When Hf2Nb3AlN6 (Amm2) is calculated with DFT (PBEsol), the DOS within ~0.4 eV of E_F is 0.316 states/eV per atom.
We ran DFT (r2SCAN) on rhombohedral V₂MoSi₅C₈ (R3m) and found that its DOS within ~0.4 eV of E_F is 0.352 states/eV per atom.
We ran r²SCAN+SOC on tetragonal CrAu₂ (I4/mmm) (uniaxially strained by +2.4% along [001]) and found that its DOS within ~0.4 eV of E_F is 0.511 states/eV per atom, its largest single-site spin moment (m_max) is 3.715 Bohr magnetons and its max. abs. orbital moment on a single atom is 0.035 Bohr magnetons.
We ran optB88-vdW on orthorhombic WMo₂CrC₄ (Amm2) and found that its DOS within ~0.4 eV of E_F is 0.269 states/eV per atom.
We ran DFT (PBEsol) on orthorhombic MnCoSi (Pnma) (+1% (001) biaxial strain) and found that its DOS within ~0.4 eV of E_F is 0.708 states/eV per atom, its spin polarisation in the vicinity of the Fermi level is -19.58 %, its largest single-site spin moment (m_max) is 2.720 Bohr magnetons, its energy relative to the unstrained structure is 1.888 meV per atom and its mean biaxial stress (tension positive) is 2.879 GPa. Experimentally, unstrained MnCoSi (Pnma) has an ordered moment of 2.2 μB (powder, for Mn, neutron diffraction).
When Zr4Ta2SiC4 (C2/m) (at 2 GPa) is calculated with HSE03+SOC, the DOS within ~0.4 eV of E_F is 0.286 states/eV per atom.
We ran MVS on monoclinic Zr₃In₂S₆ (C2/m) and found that its DOS within ~0.4 eV of E_F is 0.381 states/eV per atom.
When trigonal V₂PdAuS₄ (P312) is calculated with hybrid DFT (HSE06), the DOS within ~0.4 eV of E_F is 0.281 states/eV per atom.
When orthorhombic Ta₃W₁₃ (Amm2) (under 5 GPa pressure) is calculated with DFT (r2SCAN), the DOS within ~0.4 eV of E_F is 0.361 states/eV per atom.
When monoclinic Fe₂Co₇Pt₃ (Cm) is calculated with hybrid DFT (HSE06), the DOS within ~0.4 eV of E_F is 0.315 states/eV per atom, the spin polarisation in the vicinity of the Fermi level is -34.40 % and the largest single-site spin moment (m_max) is 3.400 Bohr magnetons.
We ran DFT (r2SCAN) on orthorhombic SrPdSn₄ (Cmcm) and found that its DOS within ~0.4 eV of E_F is 0.433 states/eV per atom.
When rhombohedral Ti₂IrCo (R-3m) is calculated with DFT (r2SCAN), the DOS within ~0.4 eV of E_F is 0.518 states/eV per atom and the largest single-site spin moment (m_max) is 1.639 Bohr magnetons.
When Hf4Ta4MnRu7 (P-43m) is calculated with DFT (PBEsol), the DOS within ~0.4 eV of E_F is 0.827 states/eV per atom, the isotropic shear modulus μ (Hill approximation) is 82.78 GPa, the polycrystalline Young's modulus (Hill) is 222.8 GPa, the C11 is 345.8 GPa, the C12 is 187.9 GPa and the C44 is 85.41 GPa.
We ran DFT-LDA on SnW2S8 (P-3m1) and found that its DOS within ~0.4 eV of E_F is 0.571 states/eV per atom.
When NbWSe5 (P21/m) (+2.4% biaxial strain in the (100) plane) is calculated with GFN1-xTB (tight binding), the DOS within ~0.4 eV of E_F is 0.476 states/eV per atom, the energy relative to the unstrained structure is 9.319 meV per atom and the mean biaxial stress (tension positive) is 3.104 GPa.
When VWMoMn (P-43m) is calculated with TASK, the DOS within ~0.4 eV of E_F is 0.463 states/eV per atom.
When orthorhombic tungsten silicide (Pnma) (-1.6% (001) biaxial strain) is calculated with DFT (r2SCAN), the DOS within ~0.4 eV of E_F is 0.095 states/eV per atom, the energy relative to the unstrained structure is 10.68 meV per atom and the mean biaxial stress (tension positive) is -7.821 GPa.
When Hf6MnAsP (P-6) (spins alternating (10-10) planes) is calculated with optPBE-vdW, the DOS within ~0.4 eV of E_F is 0.811 states/eV per atom.
When ReNiSn (P-43m) (at 10 GPa) is calculated with DFT (PBEsol), the DOS within ~0.4 eV of E_F is 0.940 states/eV per atom and the largest single-site spin moment (m_max) is 0.003 Bohr magnetons.
When C8H6N2O2Te4 (P-1) (at 4 GPa) is calculated with TASK, the DOS within ~0.4 eV of E_F is 0.039 states/eV per atom.
We ran hybrid DFT (HSE06) on ZrPt5Co2 (I4/mmm) (spins alternating (110) planes) and found that its DOS within ~0.4 eV of E_F is 0.301 states/eV per atom, its largest single-site spin moment (m_max) is 2.531 Bohr magnetons and its ΔE vs. the FM-initialized calculation is 15.38 meV per Co atom.
We ran DFT (PBEsol) on tetragonal FeCo₂Ni₉ (P4/mmm) (under 8 GPa pressure) and found that its DOS within ~0.4 eV of E_F is 1.220 states/eV per atom, its spin polarisation in the vicinity of the Fermi level is -68.00 %, its largest single-site spin moment (m_max) is 2.715 Bohr magnetons, its magnetocrystalline anisotropy per atom (positive favours an easy axis over an easy plane) is -0.021 meV per atom, its magnetocrystalline anisotropy energy per unit volume (positive values favor an easy axis) is -0.334 MJ/m³ and its m_L (most magnetic element) is 0.050 Bohr magnetons.
When CoPd2IrGe8 (C2) is calculated with LAK, the DOS within ~0.4 eV of E_F is 0.278 states/eV per atom.
When orthorhombic Ru₂BC₃ (Fmm2) is calculated with HSE12s, the DOS within ~0.4 eV of E_F is 0.299 states/eV per atom.